First-principles data

Calculations on RuNi (P4/nmm) with DFT-PBEsol yield an average volume per atom of 12.0 A^3/atom.
With GAM, we obtain for NaInH$_{4}$ (Cmcm) (remark: doubtful: it relaxed to a cell whose proportions differ from the given one's by over 8%) an average volume per atom of 17.4 A^3/atom.
Calculations on TiCoNiAl (F-43m) with OFR2 yield an average volume per atom of 12.3 A^3/atom.
Calculations on VNbO$_{4}$ (Cmm2) with DFT-PBEsol yield an average volume per atom of 10.8 A^3/atom.
Calculations on Mn$_{2}$FeSi (P4/mmm) with DFT-PBEsol yield an average volume per atom of 10.6 A^3/atom.
Calculations on zirconium disilicide (P6$_{4}$22) with HISS+SOC yield an average volume per atom of 16.3 A^3/atom. When ZrSi2 (Cmcm) is measured, the volume is 16.79 Å³/atom (diffraction).
Calculations on BaPdAgSnGe (Imm2) with HSEsol yield an average volume per atom of 23.1 A^3/atom.
Calculations on zirconium(IV) sulfide (R-3m) (pressurized to 1 GPa) with HSE06+D3(BJ) yield an average volume per atom of 21.4 A^3/atom.
Calculations on CuAgHgSnS$_{4}$ (I-4) with PET-OMat-S (machine-learned potential) yield an average volume per atom of 23.5 A^3/atom.
With DFT (LDA), we obtain for rock-salt TiN (Fm-3m) an average volume per atom of 9.1 A^3/atom. Experiment gives TiN (Fm-3m) a volume of 9.49 Å³/atom (diffraction).
Calculations on Li$_{2}$CdGeSe$_{2}$Te$_{2}$ (Fmm2) (+2% equibiaxial strain in (010)) with PBEsol+D3 yield an average volume per atom of 26.9 A^3/atom.
Calculations on Zr$_{2}$ScAl$_{9}$ (P-3m1) with DFT (r2SCAN) yield an average volume per atom of 17.0 A^3/atom.
With DFT-PBEsol, we obtain for Na3InI2Cl4 (P-1) (+3% biaxial strain in the (001) plane) an average volume per atom of 30.1 A^3/atom.
Calculations on TlCu$_{3}$S$_{2}$ (C2/m) with PET-OMat-S (machine-learned potential) yield an average volume per atom of 18.3 A^3/atom.
With MACE-MPA-0 (machine-learned potential), we obtain for La$_{4}$Cu$_{2}$O (I4/mmm) an average volume per atom of 25.6 A^3/atom.
Calculations on La$_{4}$Ag$_{3}$Zn (P4/mmm) (pressurized to 2 GPa) with vdW-DF3-opt2 yield an average volume per atom of 25.8 A^3/atom.